{"compound": "Ba2CoZnO2S2", "space_group": "P3m1, no. 156", "method": "DFT-HSE06", "largest single-site spin moment (m_max) [μB]": 2.317}
{"compound": "Fe2TeS6", "space_group": "P42/mnm, no. 136", "system": "at 15 GPa", "method": "HSEsol", "largest single-site spin moment (m_max) [μB]": 1.235}
{"compound": "SrCuCrS3", "space_group": "Cmcm", "system": "spins parallel", "method": "PBEsol+U", "largest single-site spin moment (m_max) [μB]": 2.991}
{"compound": "Cd3MnS3Se", "space_group": "Amm2, no. 38", "system": "+2% biaxial strain in the (001) plane, other dimensions held", "method": "TASK", "largest single-site spin moment (m_max) [μB]": 4.471}
{"compound": "Ca2AlCrF10", "space_group": "P-1, no. 2", "system": "at 3 GPa", "method": "N12", "largest single-site spin moment (m_max) [μB]": 2.748}
{"compound": "double perovskite Pb2FeMoO6", "method": "DFT-HSE06", "remark": "doubtful", "largest single-site spin moment (m_max) [μB]": 4.074}
{"compound": "YVO3", "space_group": "Pm-3m, no. 221", "measured": "YVO3 (distorted perovskite, below 71 K, Pnma): ordered moment = 1.6 μB (for V, neutron scattering)", "method": "PBEsol+U+SOC", "remark": "doubtful", "largest single-site spin moment (m_max) [μB]": 0.371}
{"compound": "CsMnBr3", "space_group": "P63/mmc, no. 194", "system": "+2% biaxial strain in the (0001) plane", "measured": "unstrained CsMnBr3 (CsNiCl3 type, P63/mmc): ordered moment = 3.5 μB (for Mn, 4.5 K)", "method": "vdW-DF-C09", "remark": "not the ground state", "largest single-site spin moment (m_max) [μB]": 4.458}